DFT results

Task: estimate the r2SCAN, of the electrons alone, at long wavelengths result for C1 Cl1 Hg2 N1 in P4mm.
Answer: birefringence 0.197 and refractive index 1.981

Task: estimate the HSE06 hybrid DFT result for chalcopyrite ZnSnP2 in I-42d.
Answer: volume 22.8 Å³/atom

Task: estimate the r2SCAN+rVV10 result for In1 P1 S4 in I-4.
Answer: net moment 0.00 μB/atom

Q: What does r2SCAN+rVV10 give for W(NH3)O3 in P1?
A: The density is 5.30 g/cm³ and the cohesive energy is 4.98 eV/atom.

Task: estimate the r2SCAN, of the electrons alone, at long wavelengths result for RbScF4 in P4/mmm.
Answer: refractive index 1.440 and birefringence 0.011

Task: estimate the DFT (PBEsol) result for Cd2 Ge1 S4 in I-42m.
Answer: density 4.12 g/cm³

Q: What does optB86b-vdW give for lead mercury bromide (Pb2HgBr6) in P-31m?
A: The volume is 33.6 Å³/atom.

Task: estimate the r2SCAN meta-GGA result for rock salt MgO.
Answer: volume 9.3 Å³/atom
When MgO (Fm-3m) is measured, the volume is 9.34 Å³/atom (diffraction).

Q: What does r2SCAN meta-GGA give for Fe3ZnC in R-3m?
A: The volume is 11.3 Å³/atom.

Q: What does r2SCAN meta-GGA give for H1 Mo1 O6 V1 in P1?
A: The volume is 12.0 Å³/atom.

Q: What does r2SCAN+rVV10 give for MgZrN2 in I41/amd?
A: The density is 5.24 g/cm³ and the cohesive energy is 6.02 eV/atom.

Task: estimate the DFT (PBEsol) result for La2 Mg1 Si2 Te2 in P-3m1.
Answer: phonon-limited resistivity at 300 K along the best direction 21.60 μΩ cm, ratio of the highest to the lowest resistivity by direction 18.11, phonon-limited resistivity at 77 K by Ziman's formula 3.75 μΩ cm, rise of the phonon-limited resistivity with temperature at 300 K 0.395 % per K, Drude lifetime of the electrons at 300 K 12.9 fs and plasma energy in PBEsol 3.47 eV

Task: estimate the r2SCAN meta-GGA result for thallium oxide (Tl2O3) in Pbcn.
Answer: net moment 0.00 μB/atom

Q: What does r2SCAN+rVV10 give for LaInI4 in Amm2 (remark: or more)?
A: The electron mass in the heaviest direction is 50 mₑ and the hole mass in the heaviest direction is 50 mₑ.

Q: What does r2SCAN+rVV10 give for the Sc-Zn compound ScZn3 in P63/mmc?
A: The highest plasma frequency of any direction is 5.15 eV and the difference between the highest and the lowest plasma frequency is 0.57 eV.

Q: What does r2SCAN meta-GGA give for Al1 F12 Li1 Mg2 Na4 in P-1?
A: The net moment is 0.00 μB/atom.

Task: estimate the r2SCAN meta-GGA result for strontium nickel antimonide (SrNiSb) in P-6m2.
Answer: energy of formation -0.72 eV/atom

Task: estimate the r2SCAN meta-GGA result for NbNi5Ga4 in P4/nmm.
Answer: energy of formation -0.35 eV/atom

Task: estimate the r2SCAN meta-GGA result for Ba4 Cu7 P13 Si3 in R3c.
Answer: calculated least direct gap 0.49 eV

Task: estimate the r2SCAN meta-GGA result for rubidium rhodium tantalum oxide (RbRh2TaO6) in R-3.
Answer: volume 16.3 Å³/atom

Q: What does r2SCAN meta-GGA give for cesium lithium vanadium sulfide (Cs2LiVS4) in Fddd?
A: The density is 3.05 g/cm³, the energy above competing phases is 21 meV/atom and the cohesive energy is 3.83 eV/atom.

Task: estimate the HSE06 hybrid DFT result for orthorhombic Ga2Se3.
Answer: calculated least direct gap 1.68 eV, density 4.88 g/cm³ and energy above competing phases 6 meV/atom
Experimentally, Ga2Se3 (α, sphalerite, F-43m) has a smallest direct gap of 2.1 eV.

Q: What does r2SCAN meta-GGA give for C1 F4 La2 N2 in R-3m?
A: The energy of formation is -3.01 eV/atom.

Task: estimate the r2SCAN meta-GGA result for LiZn2Al in P-6m2.
Answer: density 4.56 g/cm³, energy above competing phases 120 meV/atom, cohesive energy 2.07 eV/atom and states at Fermi level 0.30 per eV per atom